Calculated properties

## LaI3 (Cmcm)
DFT-HSE06 results
computed VBM–CBM gap: 2.65 eV
experiment: band gap = 3.3 eV

## wurtzite LiCl
DFT-HSE06 results
computed VBM–CBM gap: 7.40 eV
experiment: LiCl (Fm-3m): optical gap = 8.6 eV (lowest absorption peak)

## RhNb8Mo3O32 (P1)
DFT-HSE06 results
computed VBM–CBM gap: 1.89 eV

## NiNb2As (P2_1/m)
DFT-r2SCAN results
computed VBM–CBM gap: 0.00 eV

## ZrGeTe4 (Cmc2_1)
r²SCAN+D4 results
computed VBM–CBM gap: 0.52 eV
experiment: band gap = 0.5 eV (photoresponse onset)

## Ga31LuO48 (R3)
B3LYP results
computed VBM–CBM gap: 4.62 eV

## SnGa4S7 (Pc)
DFT-HSE06 results
computed VBM–CBM gap: 3.32 eV
experiment: band gap = 3.1 eV

## CuRhSnS4 (P4122)
DFT-HSE06 results
computed VBM–CBM gap: 2.16 eV